Simulation summary

Mg1 Ru1 Sc2 (space group P4/mmm)
functional: SCAN
formation energy: -0.48 eV per atom

Cs4 F5 In1 (space group I4)
functional: PET-MAD-S 1.6 (machine-learned potential)
lowest optical phonon at the zone centre (negative if imaginary): -86.25 cm⁻¹

As1 Li1 Sr1 (space group P4/nmm), at the lattice parameters of LiSrP
functional: DFT-PBEsol
remark: without LO-TO splitting
highest zone-center phonon frequency: 424 cm⁻¹

Al1 Hf2 (space group I4/mcm)
functional: hybrid DFT (HSE06)
volume: 20.5 Å³ per atom

BeZn3S3Se (space group R3m)
functional: AM05
calculated smallest direct gap: 1.895 eV

Rb2TeCl6 (space group I4/m)
functional: vdW-DF3-opt1
formation energy: -1.50 eV per atom
measured: Rb2TeCl6 (Fm-3m): formation enthalpy -1237 kJ/mol (single crystal, 298 K)

pyrite-type MgSe2
functional: DFT-PBEsol
volume: 22.1 Å³ per atom

Ge1 Ni10 Si1 (space group P-1)
functional: SevenNet-l3i5 (machine-learned potential)
shear modulus (Hill average): 61.77 GPa
Young's modulus (Hill average): 168.5 GPa
highest zone-centre vibration of the computed cell: 287.3 cm⁻¹
energy of mixing from Ni5Si and Ni5Ge in the C2/m structure: -0.701 meV/atom
Poisson's ratio (Hill average): 0.364
longitudinal speed of sound in a polycrystal: 5.772 km/s

Zr2SSeTe2 (space group Pm)
functional: rVV10
remark: without LO-TO splitting
highest zone-center phonon frequency: 274 cm⁻¹

In1 Pt5 (space group P-62m)
functional: PET-OMat-S (machine-learned potential)
formation energy: -0.19 eV per atom

Ca3 Mg1 O4 (space group Cmmm), uniaxial ε_[001] = +1.6%, ε⊥ = 0
functional: MACE-MPA-0+D3(BJ) (machine-learned potential)
energy relative to the unstrained cell: 2.174 meV/atom
uniaxial stress, positive in tension: 3.354 GPa

Cl5 Co1 F1 Sn1 (space group P1)
functional: hybrid DFT (HSE06)
lowest optical phonon at the zone centre (negative if imaginary): 79.97 cm⁻¹

Hf1 Ir1 Li1 Sn1 (space group F-43m)
functional: DFT (LDA)
static dielectric constant: 25.7

chalcopyrite silver selenogallate (space group I-42d), +2.4% uniaxial strain parallel to [110]
functional: DFT (LDA)
remark: without LO-TO splitting
highest zone-center phonon frequency: 252 cm⁻¹
measured: unstrained AgGaSe2 (I-42d): highest zone-centre phonon 254.8 cm⁻¹ (Raman scattering)

Mo1 S4 W1 (space group P-6m2), -2% uniaxial strain parallel to [11-20]
functional: PET-OMAD-S+D3(BJ) (machine-learned potential)
volume: 16.2 Å³ per atom

Ag1 Cd1 Y2 (space group P4/mmm)
functional: DFT (r2SCAN)
lowest optical phonon at the zone centre (negative if imaginary): 77.77 cm⁻¹

Hg4 S1 Se1 Te2 (space group Amm2)
functional: PET-OMat-S (machine-learned potential)
formation energy: -0.14 eV per atom

Cd3ZnS3Te (space group R3m)
functional: PET-OMAD-S (machine-learned potential)
volume: 25.4 Å³ per atom

Au2 Bi1 In2 Sb1 (space group P-4m2)
functional: PET-OMat-S (machine-learned potential)
lowest optical phonon at the zone centre (negative if imaginary): 37.70 cm⁻¹

Hf1 Ni2 Pt1 (space group P4/mmm), at the lattice parameters of HfPtPd2
functional: BEEF-vdW
remark: without LO-TO splitting
highest zone-center phonon frequency: 146 cm⁻¹

Rb1 Se2 Y1 (space group R3m)
functional: hybrid DFT (HSE06)
calculated smallest direct gap: 3.571 eV

LaCeIr2Ga6 (space group Amm2), +1% biaxial strain in the (001) plane
functional: DFT (r2SCAN)
lowest optical phonon at the zone centre (negative if imaginary): 50.66 cm⁻¹

Al3 Ni2 Rh1 (space group P-3m1)
functional: SevenNet-l3i5 (machine-learned potential)
formation energy: -0.81 eV per atom

InGaB3N5 (space group Cm)
functional: DFT (r2SCAN)
hole mass (harmonic mean over directions): 0.870 m_e

O1 P2 S2 (space group Cmc21), at the lattice parameters of As2OS2
functional: r2SCAN+D3(BJ)
lowest optical phonon at the zone centre (negative if imaginary): 53.56 cm⁻¹

TaNb2Ru (space group F-43m), on the lattice of TaV2Ru
functional: hybrid DFT (HSE06)
calculated band gap: 0.00 eV

Cu2Sn (space group Fd-3m)
functional: hybrid DFT (HSE06)
calculated band gap: 0.00 eV

Cu2 Ta1 (space group I4/mmm)
functional: DFT-PBEsol
volume: 13.5 Å³ per atom

Ni1 Si1 Zr1 (space group Pnma)
functional: DFT (LDA)
density of states within about 0.4 eV of the Fermi level: 0.493 states/eV per atom

Ga1 Ru1 Zn2 (space group P63/mmc)
functional: DFT (r2SCAN)
volume: 15.2 Å³ per atom

rhombohedral potassium metaniobate (space group R3m)
functional: DFT-PBEsol
remark: without LO-TO splitting
highest zone-center phonon frequency: 568 cm⁻¹
measured: highest zone-centre phonon 600 cm⁻¹ (A1(TO) frequency)

Pd5In (space group R32)
functional: SCAN+rVV10
volume: 15.4 Å³ per atom